We ran HSE on a neutral interstitial H atom (Hᵢ) in monoclinic Cu₂InAlO₄ (C2/m, #12) (-0.5% biaxial epitaxial strain on (001) (ordered-phase indexing), 32-atom simulation cell) (remark: doubtful) and found that its computed widest gap near the Fermi level is 1.428 eV. We ran GGA-PBE on the (010) orthorhombic TiNbO₄ surface (Cmmm, #65) (slab thickness = 13.5 Å) (remark: doubtful: it includes the strain energy of another functional's geometry) and found that its surface energy is 0.44 J/m². As measured, CoSi2 (Fm-3m) has a = 5.35 Å (C1). We ran GGA-PBE on fluorite-type CoSi2 (Fm-3m) and found that its lattice constant a is 5.359 Å. When Ga substituting for Sn (site 1 of 2) in Sn2GeSiO8 (Cmm2) (1 in 8) is calculated with GGA-PBE, the computed widest gap near the Fermi level is 1.378 eV and the computed gap between filled and empty levels is 0.000 eV. We ran HSE06@PBE on a neutral missing Ge atom (VGe) in monoclinic GeSiO₄ (P2₁, #4) (24 atoms/cell) (remark: doubtful) and found that its computed widest gap near the Fermi level is 2.461 eV. We ran r²SCAN on Se substituting for I in Cs2FI (P4/mbm) (1 in 8) and found that its substitution energy is 2.23 eV. We ran HSE on a neutral As vacancy in In3PAs2 (I-4m2) (under -1.5% of biaxial strain in the (001) plane, 30-atom cell) (remark: doubtful) and found that its net spin moment of the cell is 1 μB. We ran GGA-PBEsol on monoclinic TiIrSi₂ (P2₁/m, #11) and found that its shortest distance between two atoms is 2.421 Å. We ran rSCAN on neutral antisite Bi on the Au sublattice (BiAu) in maldonite (Au₂Bi) (24 atoms/cell) (remark: doubtful) and found that its density of states within about 0.4 eV of the Fermi level is 0.348 states/eV per atom. When YNbO4 (P2/c) is calculated with SCAN (remark: doubtful: it includes the strain energy of another functional's geometry), the energy of formation is -3.44 eV per atom. When a neutral S interstitial in Mg6S5Se (P3m1) (36-atom cell, from the pure elements) is calculated with PET-OMAD-S (machine-learned potential), the defect formation energy is 1.10 eV. We ran HSE on the (11-20) surface of MgCd2Te3 (P3m1) (7.0 Å film) and found that its computed band gap is 2.51 eV. When the (110) cubic CoCuAl surface (F4̄3m, #216) (slab thickness = 5.8 Å) is calculated with r²SCAN, the density of states within about 0.2 eV of the Fermi level is 0.547 states/eV per atom, the spin polarisation near the Fermi level is -41.49 % and the largest spin moment on one atom is 1.792 μB. Experiment gives GeSe (orthorhombic layered, Pnma) an ionisation energy of 5.48 eV (XPS). We ran rev-vdW-DF2 on a freestanding sheet of orthorhombic GeSe (number of layers: 2) and found that its ionization potential is 4.72 eV. We ran r²SCAN on neutral antisite Li on the Cu sublattice (LiCu) (site 1 of 2) in tetragonal LiCu₃ (I4/mmm, #139) (Li-rich limit, 32-atom supercell) and found that its defect formation energy is 0.01 eV. We ran r²SCAN on the (100) surface of Ti2SiGe (C2/m) (4.4 Å film) (remark: doubtful: it includes the strain energy of another functional's geometry) and found that its surface energy is 0.92 J/m².